According to DFT-r2SCAN, Mn2CrO6 (space group P4_2/mnm, #136) (remark: the magnetic order is undecided) has a largest local moment of 2.40 μ_B, a μ_0M_s of 0.00 T and an energy gain of the FM state over the most stable alternative spin configuration of -35 meV per magnetic atom.

According to r2SCAN+U, NiMnO(AsO4) (space group C2/c, #15) has a formation energy from the elements of -1.59 eV/atom.

According to DFT-r2SCAN, V3B4 (space group Immm, #71) has a cell volume per atom of 8.4 Å³ per atom. In the lab, V3B4 (Immm) shows a volume of 8.52 Å³/atom (diffraction).

According to DFT-r2SCAN, ZrRhSn (space group Pnma) has a cell volume per atom of 19.4 Å³ per atom.